Sr2PdPtH8 in C2/m | DFT (r2SCAN) | volume: 12.3 Å³ per atom
tetragonal CoMnSe2 in No. 115 | rVV10 (remark: doubtful) | lattice constant a: 3.766 Å | lattice constant c: 5.568 Å | density: 5.715 g/cm³ | mean distance to the nearest neighbour: 2.391 Å
monoclinic Nb2Sc5O12 in No. 12, -1% (100) biaxial strain | PBEsol+DMFT | largest lasting moment of a d shell in the paramagnet: 0.045 μB | largest instantaneous moment of a d shell: 1.411 μB | mass enhancement of the quasiparticles: 1.089
trigonal GaInAg2O4 in No. 164 | DFT-LDA | calculated smallest direct gap: 1.165 eV
monoclinic PNO in No. 9 | hybrid DFT (HSE06) | calculated band gap: 6.74 eV
rhombohedral AuCo3Ca2 in No. 166 | hybrid DFT (HSE06) | energy of formation: -0.23 eV per atom
rhombohedral YFClI in No. 160 | r2SCAN+D3(BJ) (remark: doubtful) | hole mass (harmonic mean over directions): 0.677 m_e
dhcp palladium in No. 194, ε_[11-20] = -0.8%, uniaxial | DFT (PBEsol) | volume: 14.5 Å³ per atom [experimental value: unstrained Pd (Fm-3m): volume 14.75 Å³/atom (diffraction)]
PdTe2 in Pnnm | DFT (r2SCAN) | volume: 25.9 Å³ per atom [experimental value: PdTe2 (P-3m1): volume 23.90 Å³/atom (113 K, diffraction)]
NbRuIrMo in Pmmm, on the lattice of NbRuIrCo | DFT (PBEsol) | resistivity at 300 K: 9.6 μΩ cm
cubic Ni7Mn in No. 225 | DFT (PBEsol) (remark: without LO-TO splitting) | top optical phonon: 312 cm⁻¹
tetragonal ZnSrBa2 in No. 99 | hybrid DFT (HSE06) | lowest optical phonon at the zone centre (negative if imaginary): 30.99 cm⁻¹
Zr2CrFe3 in R-3m | DFT (r2SCAN) (remark: not the ground state; doubtful; without LO-TO splitting) | top optical phonon: 317 cm⁻¹
cubic GaCu2Zr in No. 225 | DFT (PBEsol) (remark: without LO-TO splitting) | top optical phonon: 214 cm⁻¹
orthorhombic ordered LaP0.75Sb0.25 in No. 65 | DFT (PBEsol) | density: 5.640 g/cm³ | mean distance to the nearest neighbour: 3.008 Å | lattice constant a: 8.642 Å | lattice constant b: 12.20 Å | lattice constant c: 4.301 Å | mean distance from the La site to its 6 nearest neighbours: 3.050 Å
trigonal Rh3As2 in No. 164 | DFT (PBEsol) | calculated band gap: 0.00 eV
CsAg3Se2 in P-3m1 | DFT (PBEsol) | static permittivity: 7.3
cubic RhSbSe in No. 198, at p = 10 GPa | HSE12s | lowest optical phonon at the zone centre (negative if imaginary): 111.3 cm⁻¹
rhombohedral ZnCdMgS3 in No. 160 | DFT (PBEsol) | lowest optical phonon at the zone centre (negative if imaginary): 43.68 cm⁻¹ | mean electronic relative permittivity: 5.420 | long-wavelength refractive index (mean over directions): 2.328 | birefringence (extraordinary less ordinary index): -0.013
orthorhombic AlTiMg2 in No. 22 | DFT (PBEsol) (remark: doubtful: it relaxed to a cell whose proportions differ from the given one's by over 8%) | volume: 18.4 Å³ per atom
NiAs-type magnesium selenide in No. 194 | DFT-LDA | volume: 19.6 Å³ per atom
tetragonal GaZn2Nb in No. 123 | DFT (r2SCAN) | energy of formation: -0.31 eV per atom
Ba2ZnO2Br2 in C2/m | hybrid DFT (HSE06) | lowest optical phonon at the zone centre (negative if imaginary): 53.27 cm⁻¹
monoclinic BiTl2Ag3O6 in No. 12 | r2SCAN+D4 | hole mass (harmonic mean over directions): 2.372 m_e
TaNbAsP3 in Cm | hybrid DFT (HSE06) | volume: 16.3 Å³ per atom
Ta2Nb4C3 in P-3m1 | DFT (PBEsol) (remark: without LO-TO splitting) | top optical phonon: 647 cm⁻¹
monoclinic ordered AlTe0.25S0.75 in No. 8 | r2SCAN+D3(BJ) | volume: 24.5 Å³ per atom
rhombohedral RuLaBa2O6 in No. 148, ε_[0001] = +2%, uniaxial | DFT (r2SCAN) (remark: not the ground state) | lowest optical phonon at the zone centre (negative if imaginary): -37.64 cm⁻¹
LaY3O4Br2I2 in I4mm | rVV10 | energy of formation: -3.12 eV per atom
InSiTe2S in C2, at 1 GPa | HSE06+D3(BJ) | calculated smallest direct gap: 1.484 eV
cubic nickel disilicide (NiSi2) in No. 225 | WC | density of states within about 0.2 eV of the Fermi level: 0.297 states/eV per atom | mean Fermi velocity: 6.582 10⁵ m/s
orthorhombic Cd3PbSe2Te2 in No. 38 | DFT (r2SCAN) | mean electron mass: 0.37 electron masses